Calculated properties

SCAN gives SrCaOsH6 in F-43m a mean atomic volume of 11 Å^3/atom.
PET-OMAD-S (machine-learned potential) gives HfGeSi2O8 in P3 (-0.8% biaxial strain parallel to (0001)) an energy difference ΔE with respect to the unstrained lattice of 0.305 meV/atom and an average in-plane stress (σxx + σyy)/2 (tensile > 0) of -0.338 GPa.
SevenNet-0 (machine-learned potential) predicts that RbAgC2 in P4_2/mmc has a mean atomic volume of 28 Å^3/atom.
MS0 predicts that Fe2Co3PdNi2 in Cmmm (remark: doubtful: it includes the strain energy of another functional's geometry) has a formation energy of -0.1 eV/atom.
MS-B86bl predicts that Nb2Co3Ir in R-3m has a mean atomic volume of 13 Å^3/atom.
r2SCAN+rVV10 gives MnRu5Sn6 in C2/m a mean density of states in a window of roughly ±0.4 eV centred on EF of 0.619 states/eV per atom, a spin polarisation near the Fermi level of -20.44 % and a largest single-site spin moment (m_max) of 3.743 μ_B.
r2SCAN gives rubidium calcium chloride in P4/mbm a mean atomic volume of 30 Å^3/atom.
r2SCAN predicts that IrBiSe in P213 has a mean atomic volume of 21 Å^3/atom.
LDA predicts that Ta2Ni2Al in P4/mbm has a mean density of states in a window of roughly ±0.2 eV centred on EF of 0.607 states/eV per atom.
HSE06 gives Ta3TiW2C3 in P3m1 a mean density of states in a window of roughly ±0.2 eV centred on EF of 0.329 states/eV per atom.
r2SCAN gives boron phosphide in P6_3/mmc (+1.5% biaxial strain parallel to (0001)) a conduction-band effective mass of 0.47 m_0. In the lab, unstrained BP (zincblende, F-43m) shows an electron mass of 0.67 m_e (300 K).
PET-OMAD-S (machine-learned potential) gives Ta2SnO6 in C2/c (-3% biaxial strain parallel to (010)) a mean atomic volume of 12 Å^3/atom. In experiments on unstrained Ta2SnO6 (Cc), the volume is 12.85 Å³/atom (diffraction).